Nb3SiTe6 (Pnma): theory against experiment

Plasma energy
- calculated, r2SCAN+rVV10: 1.18 eV
- measured: 1.18 eV (along a, at 300 K, by infrared spectroscopy, on a single crystal)

Volume
- calculated, r2SCAN+D4: 26.43 Å³/atom
- calculated, r2SCAN+rVV10: 26.15 Å³/atom
- measured: 25.47 Å³/atom (diffraction)

Density
- calculated, r2SCAN+rVV10: 6.81 g/cm³
- calculated, r2SCAN+D4: 6.74 g/cm³
- measured: 6.991 g/cm³ (orthorhombic, single crystal, calculated from X-ray cell)